the Fe-Zn compound Fe3Zn [I4/mmm] was studied in PBEsol, where its density equals 8.311 g/cm³, its mean distance to the nearest neighbour equals 2.499 Å, its lattice constant a equals 3.760 Å, its lattice constant c equals 6.583 Å and its shortest distance from Fe to another atom equals 2.499 Å.
the Re-Pd compound Re3Pd5 [Cmmm] was studied in PBEsol, where its density equals 15.70 g/cm³, its mean distance to the nearest neighbour equals 2.672 Å, its lattice constant a equals 7.660 Å, its lattice constant b equals 7.957 Å, its lattice constant c equals 3.786 Å and its mean distance from the Re site to its 12 nearest neighbours equals 2.727 Å.
Within r2SCAN, the Ru-Ni-Cu-Al compound RuNi3Cu3Al [R3m] is found to have a density of 8.842 g/cm³, a mean distance to the nearest neighbour of 2.430 Å, a lattice constant a of 4.042 Å, a lattice constant c of 19.70 Å and a mean distance from the Ru site to its 14 nearest neighbours of 2.633 Å.
In experiments on SrWO4 (scheelite, I41/a), the density is 6.35 g/cm³ (calculated from X-ray cell). Within HSE06, SrWO4 [I41/amd] is found to have a density of 5.420 g/cm³, a mean distance to the nearest neighbour of 1.905 Å, a lattice constant a of 7.718 Å, a lattice constant c of 6.901 Å and a mean distance from the Sr site to its 8 nearest neighbours of 2.640 Å.
Experiment gives SiSe2 (phase not stated) a density of 3.665 g/cm³. SiSe2 (silicon diselenide) [C2/c] was studied in HSE06, where its density equals 3.964 g/cm³, its mean distance to the nearest neighbour equals 2.275 Å, its lattice constant a equals 9.249 Å, its lattice constant b equals 16.48 Å, its lattice constant c equals 9.339 Å and its β of the conventional cell equals 118.8 °.
the Cd-Lu-Pt compound Cd2LuPt [Cmcm] was studied in r2SCAN, where its density equals 11.68 g/cm³, its mean distance to the nearest neighbour equals 2.817 Å, its lattice constant a equals 4.017 Å, its lattice constant b equals 9.684 Å, its lattice constant c equals 8.693 Å and its mean distance from the Lu site to its 13 nearest neighbours equals 3.227 Å.
Within PBEsol, the Sr-Y-Ag compound SrY4Ag5 [P4/mmm] is found to have a density of 6.822 g/cm³, a mean distance to the nearest neighbour of 3.102 Å, a lattice constant a of 3.604 Å, a lattice constant c of 18.42 Å and a mean distance from the Y site to its 14 nearest neighbours of 3.319 Å.
Within r2SCAN, the Co-Ni-Sn compound CoNiSn [P-62m] is found to have a density of 9.524 g/cm³, a mean distance to the nearest neighbour of 2.527 Å, a lattice constant a of 7.031 Å, a lattice constant c of 2.888 Å and a mean distance from the Co site to its 13 nearest neighbours of 2.742 Å.
Within PBEsol, the Eu-Ni-Ga compound EuNiGa6 [P4/mmm] is found to have a density of 7.506 g/cm³, a mean distance to the nearest neighbour of 2.536 Å, a lattice constant a of 4.188 Å, a lattice constant c of 7.934 Å and a mean distance from the Eu site to its 16 nearest neighbours of 3.293 Å.
ordered In0.75Al0.125Ga0.125P [Amm2] was studied in r2SCAN, where its density equals 4.421 g/cm³, its mean distance to the nearest neighbour equals 2.444 Å, its lattice constant a equals 8.197 Å, its lattice constant b equals 8.192 Å, its lattice constant c equals 11.56 Å and its mean distance from the P site to its 4 nearest neighbours equals 2.509 Å.
As measured, Li (R-3m) has a = 3.101, c = 22.765 Å (9-layer polytype, polycrystal, 20 K, neutron powder diffraction by Berliner et al.). As measured, Li (Im-3m) has a density of 0.534 g/cm³ (at STP). 9R lithium metal was studied in PBEsol, where its density equals 0.575 g/cm³, its mean distance to the nearest neighbour equals 3.042 Å, its lattice constant a equals 3.057 Å, its lattice constant c equals 22.30 Å and its shortest distance from Li to another atom equals 3.042 Å.
Within r2SCAN, Zr3InN (zirconium indium nitride) [Pm-3m] (uniaxial [001] strain of -2%) is found to have a density of 7.282 g/cm³, a mean distance to the nearest neighbour of 2.430 Å, a shortest distance from N to its first shell of neighbours of 2.209 Å, a longest distance from N to its first shell of neighbours of 2.279 Å and a mean transverse strain of 1.081 %.